According to HSE06, Rh2Mg (#194) has a calculated bandgap of 0.00 eV.
At the HSE06 level, Fe2Zr2Sc2SiGe3 (#8) shows a calculated bandgap of 0.00 eV.
At the PBEsol+DMFT level, the (100) surface of VNi2Ga (I4/mmm) (3.9 Å film) shows a calculated bandgap of 0.00 eV.
At the r2SCAN level, Nb4Sr2Ba3O15 (#156) shows a calculated bandgap of 3.13 eV.
According to HSE06, TiHfN(11-20) surface (#156) (thickness t = 6.2 Å) has a calculated bandgap of 0.00 eV.
According to r2SCAN, WV2Si6(001) surface (#21) (thickness t = 19.1 Å) has a calculated bandgap of 0.00 eV.
At the HSE06 level, MoWRh6Al4 (I4/mmm) shows a calculated bandgap of 0.00 eV.
According to HISS, Ga2BN2P (Imm2) has a calculated bandgap of 2.58 eV.
In the lab, Ga0.75Al0.25As (alloy, F-43m) shows a band gap of 1.81 eV (film, 300 K, direct, reflectivity). At the r2SCAN level, ordered Ga0.75Al0.25As (#42) shows a calculated bandgap of 1.34 eV.
At the HISS+SOC level, Cu2HfSe3 (P21/m) shows a calculated bandgap of 1.39 eV.
In experiments on bulk Nb3Br8 (layer-dimerized low-temperature phase, R-3m), the optical gap is 0.37 eV (single crystal, FTIR transmission spectroscopy). At the HSE06+D3(BJ) level, a sheet of Nb3Br8 (triniobium octabromide) (#164) (2-layer stack) shows a calculated bandgap of 0.00 eV.
According to HSE06, Y2CaAs2(100) surface (#127) (thickness t = 3.9 Å) has a calculated bandgap of 0.00 eV.
According to N12, WCoP2 (#194) has a calculated bandgap of 0.00 eV.
At the HSE06 level, PbY3C (#221) shows a calculated bandgap of 0.00 eV.
According to HSE06, NiMoTi2(110) surface (#123) (thickness t = 8.7 Å) has a calculated bandgap of 0.00 eV.
According to HSE06, a (100) film of Au3Lu (approx. thickness 7 Å, Ag instead of the outermost Au) has a calculated bandgap of 0.00 eV.
At the HSE03 level, a sheet of HfPt2S3Se3 (Cm) (3 layers) shows a calculated bandgap of 0.81 eV.
At the LDA level, InCa3N3(0001) surface (#176) (thickness t = 10.0 Å) shows a calculated bandgap of 0.82 eV.
According to HSE06, a (010) film of Ag2RbCl3 (film thickness ~8 Å, plane indexed on the ordered lattice, Na replacing the outermost Ag atoms) has a calculated bandgap of 4.41 eV.
At the PBEsol level, AlCu3(10-10) surface (#194) (thickness t = 8.9 Å) shows a calculated bandgap of 0.00 eV.
According to HSE06, Fe4ScP2(001) surface (#136) (thickness t = 3.5 Å) has a calculated bandgap of 0.00 eV.
At the r2SCAN level, W2TaTi (#216) shows a calculated bandgap of 0.00 eV.
According to vdW-DF2, Zr2HfSiC4(11-20) surface (#156) (thickness t = 5.2 Å) has a calculated bandgap of 0.28 eV.
At the HSE06 level, Ba3Bi2S8 (P-3m1) shows a calculated bandgap of 1.25 eV.
According to BEEF-vdW, AlCu5Co2 (#25) has a calculated bandgap of 0.00 eV.
According to PBEsol, Mg3CaSr2(110) surface (#123) (thickness t = 8.6 Å) has a calculated bandgap of 0.00 eV.
According to PBEsol, ordered Zr2Se0.5S0.5 (#12) has a calculated bandgap of 0.00 eV.
According to PBEsol+D3(BJ), BiKTe2(10-10) surface (#166) (thickness t = 5.2 Å) has a calculated bandgap of 0.00 eV.
At the MS-B86bl level, Al2Ca3Ge4 (#12) shows a calculated bandgap of 0.00 eV.
According to HSEsol, a (110) film of GaMg4Ba5 (t_film ≈ 9 Å, surface ∥ parent {110}_cubic, outermost Ga → Ge) has a calculated bandgap of 0.00 eV.
According to r2SCAN, a (010) film of Zr2PtGe (about 8 Å thick (on the ordered crystal's own axes)) has a calculated bandgap of 0.00 eV.
At the HISS level, trigonal bismuth fluoride shows a calculated bandgap of 7.52 eV.